Within HSE06, Al2Ni2RhCu (Amm2) (remark: doubtful: it includes the strain energy of another functional's geometry) is found to have an energy of formation of -0.48 eV/atom. Within PBEsol, SnTiPb2O6 (Fm-3m) is found to have an energy of formation of -1.90 eV/atom. Cu6Ni (C2/m) was studied in r²SCAN+rVV10, where its density of states within about 0.2 eV of the Fermi level equals 0.411 states/eV per atom. Mo3W2Nb4 (P-3m1) was studied in PET-OMAD-S (machine-learned potential), where its volume equals 16.3 Å³/atom. NiPt2Fe3Mn2 (Pmm2) was studied in SevenNet-0 (machine-learned potential) (remark: not the ground state; doubtful: it relaxed to a cell whose proportions differ from the given one's by over 8%), where its volume equals 12.5 Å³/atom. C5H4N2O2 (P21/m) was studied in r²SCAN+D3(BJ)-ATM (remark: doubtful), where its hole mass (harmonic mean over directions) equals 8.182 m_e. Within PET-OMat-S (machine-learned potential), Ti2IrRhCo2Al2 (P-4m2) is found to have an energy of formation of -0.81 eV/atom. Within rev-vdW-DF2, manganese ditelluride (Cmce) (ε_biax = +1.6% in the (001) plane) is found to have a volume of 26.0 Å³/atom. Experimentally, unstrained MnTe2 (Pa-3) has a volume of 27.89 Å³/atom (diffraction). NbIr2 (P6/mmm) was studied in PBEsol, where its lowest optical phonon at the zone centre (negative if imaginary) equals 126.5 cm⁻¹. Within HSE06, HfSi3C4 (Amm2) (remark: doubtful: it includes the strain energy of another functional's geometry) is found to have an energy of formation of -0.09 eV/atom. Within PET-MAD-S 1.6 (machine-learned potential), Hg2PoTe (P4/mmm) (+3% axial strain in the [110] direction) (remark: without LO-TO splitting) is found to have a top optical phonon of 117 cm-1. Within PBEsol+DMFT, PdCuNa2K2S4 (Cm) is found to have a calculated band gap of 0.00 eV. Within PBEsol, MgZnCe (P63/mmc) is found to have a density of 5.981 g/cm³, a mean distance to the nearest neighbour of 2.908 Å, a lattice constant a of 4.935 Å, a lattice constant c of 6.051 Å and a mean distance from the Mg site to its 3 nearest neighbours of 2.849 Å. Within PET-OMat-S+D3(BJ) (machine-learned potential), In2AuAgTe4 (I-4) is found to have a volume of 33.2 Å³/atom. Within PBEsol, Sb4As2SeS2 (P-1) (P-1 ordering) is found to have an energy of formation of -0.09 eV/atom. Within rVV10, C16H11ITe (P1) is found to have a mean electron mass of 1.33 m_e. Cd5SSeTe3 (R3m) was studied in r2SCAN, where its density equals 5.500 g/cm³, its mean distance to the nearest neighbour equals 2.697 Å, its lattice constant a equals 4.483 Å, its lattice constant c equals 54.96 Å and its mean distance from the Cd site to its 4 nearest neighbours equals 2.750 Å. Ni3IrTi3Si5 (R3m) (ε_biax = -1% in the (0001) plane) was studied in PET-OMat-S (machine-learned potential), where its volume equals 14.8 Å³/atom. copper metavanadate (P-1) (-1% axial strain in the [001] direction) was studied in PBEsol, where its net moment equals 0.11 μB/atom. Within SCAN, B2 strontium oxide is found to have a volume of 15.0 Å³/atom. Measurements on SrO (Fm-3m) find a volume of 17.19 Å³/atom (298 K, diffraction). C16H24Br4CuN2 (C2) was studied in r2SCAN (remark: doubtful), where its hole mass (harmonic mean over directions) equals 5.886 m_e. N (C2/c) (at 2 GPa) was studied in rev-vdW-DF2 (remark: doubtful), where its mean electron mass equals 1.75 m_e. In3Cd2ZnMn (C2/m) was studied in r2SCAN (remark: doubtful), where its density of states within about 0.2 eV of the Fermi level equals 0.383 states/eV per atom. VWAl (P3m1) was studied in r2SCAN, where its density of states within about 0.2 eV of the Fermi level equals 0.355 states/eV per atom and its mean Fermi velocity equals 4.656 10⁵ m/s.